Simulation summary

1. CsErZnSe3 (Cmcm), on the r2SCAN+rVV10 structure: G₀W₀@HSE06 (remark: 4f levels left out) theoretical smallest direct gap 4.06 eV [lab value: optical gap 2.56 eV (for the face normal to the 10.9 Å axis, at an unstated temperature, by optical absorption, on a single crystal)]
2. zinc-blende InSb (F-43m), on the r2SCAN+rVV10 structure: r2SCANh theoretical E_gap 0.5 eV [lab value: band gap 0.18 eV (zincblende, 298 K)]
3. orthorhombic Cs2HgSn3S8 (No. 19): optB86b-vdW mean atomic volume 30 A^3/atom [lab value: volume 30.25 Å³/atom (293 K, diffraction)]
4. tetragonal pentaniobium trisilicide (Nb5Si3) (No. 140): PET-MAD (a learned potential that was trained on r2SCAN), at its own relaxed structure and not DFT's mean atomic volume 16 A^3/atom [lab value: volume 15.91 Å³/atom (diffraction)]